Computed values

NaYbP2S6 [P-1] | r²SCAN+D4 | volume 22.0 Å³/atom
PrScO3 [Pnma] | B3LYP | lattice constant a 5.858 Å | lattice constant b 8.119 Å | lattice constant c 5.652 Å [expt.: a = 5.78, b = 8.025, c = 5.608 Å (diffraction, on the paper's own axes)]
arsenic(III) iodide (AsI<sub>3</sub>) [No. 148], r2SCAN+rVV10 optimized structure | LC-ωPBE | theoretical least direct gap 7.26 eV
CsVO3 [Pbcm] | optB86b-vdW | theoretical least direct gap 3.08 eV
half-Heusler MnPtSn [F-43m] | DFT-r2SCAN | volume 20.0 Å³/atom [expt.: volume = 20.48 Å³/atom (diffraction)]
CsCl-type TlBr [Pm-3m] | DFT-HSE06 | theoretical least direct gap 2.67 eV [expt.: smallest direct gap = 3.05 eV (optical)]
Ba<sub>6</sub>Al<sub>4</sub>(B<sub>6</sub>O<sub>13</sub>)(B<sub>6</sub>O<sub>14</sub>)(BO<sub>3</sub>)<sub>2</sub> [No. 2], r2SCAN-optimized structure | r²SCAN0 | theoretical least direct gap 7.31 eV
gold monoiodide (AuI) [No. 138] | optB88-vdW | volume 33.1 Å³/atom [expt.: volume = 32.48 Å³/atom (diffraction)]
spinel Mn ferrite [No. 227] | RPBE | isotropic shear modulus 51.3 GPa | isotropic Young's modulus 137 GPa | isotropic Poisson's ratio 0.336 | elastic constant C11 184 GPa | elastic constant C12 116 GPa | elastic constant C13 116 GPa
tetragonal bismuth chloride oxide | DFT-PBEsol | formation energy -1.34 eV/atom [expt.: formation enthalpy = -87.3 kcal/mol (298 K)]
YAu<sub>2</sub> [No. 139] | r²SCAN+rVV10 | lattice constant a 3.702 Å | lattice constant c 8.987 Å [expt.: a = 3.691, c = 8.959 Å (MoSi2 type)]
Cs<sub>2</sub>AgF<sub>4</sub> [No. 64] | AM05 | magnetic moment 0.14 μB/atom [expt.: saturation moment per atom = 0.1286 μB (saturation magnetization)]
Ba<sub>2</sub>GaSe<sub>4</sub> [No. 14] | r²SCAN+rVV10 | theoretical band gap 1.29 eV [expt.: band gap = 1.63 eV (UV/vis/NIR diffuse reflectance)]
delafossite copper indium oxide | HSEsol | volume 13.3 Å³/atom [expt.: volume = 13.60 Å³/atom (diffraction)]
greenockite (cadmium sulphide) | rev-vdW-DF2 | elastic constant C33 88.6 GPa | elastic constant C44 13.6 GPa | elastic constant C66 14.9 GPa [expt.: C33 = 93.8 GPa (wurtzite, 300 K), C44 = 14.3 GPa (hexagonal, single crystal), C66 = 16.3 GPa (300 K)]
antifluorite magnesium silicide | PET-OMat, harmonic, on a structure that the potential relaxed and DFT didn't (remark: without LO-TO splitting) | highest zone-center phonon 276 cm-1 [expt.: highest zone-centre phonon = 267 cm⁻¹ (at 300 K)]
palladium silicide (Pd<sub>2</sub>Si) [No. 189] | BEEF-vdW | formation energy -0.63 eV/atom [expt.: formation enthalpy = -240 kJ/mol (298 K)]
Fe2B2O5 [P-1], on the r2SCAN+U structure | G0W0 from r²SCAN | theoretical least direct gap 2.90 eV [expt.: band gap = 3.6 eV (absorption edge from diffuse reflectance)]
tetragonal bismuth oxide bromide | PET-OMAD, harmonic, on a structure that the potential relaxed and DFT didn't (remark: without LO-TO splitting) | highest zone-center phonon 450 cm-1
lacunar spinel GaV<sub>4</sub>Se<sub>8</sub> [No. 216] | revTPSS | lattice constant a 10.131 Å [expt.: a = 10.141 Å (cubic lacunar spinel, powder, 300 K, x-ray diffraction)]
Ca12Al14O33 [I-4] | DFT-PBE | lattice constant a 12.111 Å | lattice constant c 12.007 Å
Sc<sub>3</sub>CrO<sub>6</sub> [No. 148] | BLYP (remark: in its own antiferromagnetic order) | magnetic moment 0.00 μB/atom
niobium iron antimonide half-Heusler | AM05 | formation energy -0.39 eV/atom
ruthenium sesquisilicide (Ru<sub>2</sub>Si<sub>3</sub>) [No. 60] | vdW-DF3-opt2 | volume 13.8 Å³/atom [expt.: volume = 13.45 Å³/atom (diffraction)]